Simulation summary

NbBaF6 in #2; r²SCAN; computed minimum vertical gap between the valence and conduction bands: 0.85 eV
Ir2CsSi2 in #139; r2SCAN+rVV10; formation enthalpy: -0.47 eV/atom
Rh2NiSb3Te3(310) surface in #31; RPBE; E_ads(C) from RPBE: 4.21 eV; adsorption energy of CH3 calculated with the RPBE functional: 0.78 eV; RPBE-calculated ΔE_ads(C) − ΔE_ads(CH3): 3.43 eV
BaPbTe2 in R-3m, (10-14) surface; r2SCAN+rVV10; IP: 4.66 eV
Pt/Rh(111) under −2% strain at 150 °C and 10000 Pa; RPBE; minimum exchange energy with the second layer: 0.46 eV; barrier for the reaction of atomic oxygen with atomic hydrogen: 0.78 eV; barrier to reaction between OH and H: 0.21 eV
trinickel boride in #82; r²SCAN; mean atomic volume: 9.1 Å^3/atom; vs measured: Ni3B (Pnma): volume 9.48 Å³/atom (293 K, diffraction)
gold dioxide in #136; r²SCAN; density: 10.73 g/cm^3; signed distance to the hull of all other phases (positive above): 231 meV per atom; crystal binding energy relative to isolated atoms: 2.93 eV/atom; N(EF): 0.28 per eV per atom
Co2ThGeAs in #107; r²SCAN; mean atomic volume: 16.6 Å^3/atom
Pt3In/Re(0001) at +2% strain, 250 °C; VASP (RPBE); minimum exchange energy with the second layer: 1.17 eV; energy of CO adsorption: -0.859 eV; ν_C–O (on-top CO): 2047 cm⁻¹
tiemannite (mercury selenide), (001) facet; GGA-PBE; IP: 5.32 eV; vs measured: HgSe (F-43m): ionisation energy 5.8 eV (photoelectric threshold)
Si(111) terminated with 2/3 Br and 1/3 CN; our DFT code (LDA) (remark: counted from the hydrogen-terminated face); induced surface stress: -0.0812 N/m
Mg5NaO5F in #123; r²SCAN; formation enthalpy: -2.91 eV/atom
L21 AlZrNi2(100) surface, non-spin-polarized; GGA-PBE; surface energy γ: 2.08 J/m2
SnSe grown at 300 °C (anion share 1) with Ag at a doping level of 10^19.04 cm⁻³; VASP (PBEsol); log₁₀ of the valence-band hole concentration in cm⁻³: 19.56; EA − EV: 0.00487 eV; log10 of the compensating charge concentration in cm⁻³: 13.38; supersaturation Δμ: -0.0129 eV
Ir(111) facet; our DFT code (PBE); d-band centre (εd): -2.40 eV; minimum exchange energy with the second layer: 0.00 eV; ΔE(OH) − ΔE_scaling(OH): 0.05 eV; η_ORR: 1.11 V; η(HER): 0.36 V
hP16-tungsten triboride in #194; r²SCAN; formation enthalpy: -0.30 eV/atom
MnMo2B4 in #71; r²SCAN; density: 7.31 g/cm^3; signed distance to the hull of all other phases (positive above): 98 meV per atom; crystal binding energy relative to isolated atoms: 5.99 eV/atom; N(EF): 0.36 per eV per atom
PbSbO2Br(110) surface in #107; band alignment in G0W0 (on r2SCAN's bands); G0W0 ionization potential: 6.91 eV; one-shot GW electron affinity at the most stable facet: 4.26 eV
Zn-doped GaP (1×10¹⁷ cm⁻³) under −0.18% strain; VASP (r2SCAN) (remark: the next with an even envelope); energy separation to the next level: 8.29 meV
Sc5Sb3 in #129; GGA-PBEsol; density: 5.34 g/cm^3; N(EF): 0.67 per eV per atom
ZnHTe in #156; r²SCAN; mean atomic volume: 20.0 Å^3/atom
Ir3Sn/Ir(111) at +1% strain, 100 °C; VASP (RPBE); minimum exchange energy with the second layer: 0.93 eV; energy of CO adsorption: -1.41 eV; ν_C–O (on-top CO): 2039 cm⁻¹; CO* coverage: 0.43 ML
Ru5V2HfGe2 in #166; r²SCAN; mean atomic volume: 14.0 Å^3/atom
Ca2Sb in #139; r2SCAN+rVV10; density: 3.58 g/cm^3; signed distance to the hull of all other phases (positive above): -3 meV per atom; crystal binding energy relative to isolated atoms: 3.47 eV/atom; vs measured: Ca2Sb (I4mm): density 3.65 g/cm³ (single crystal)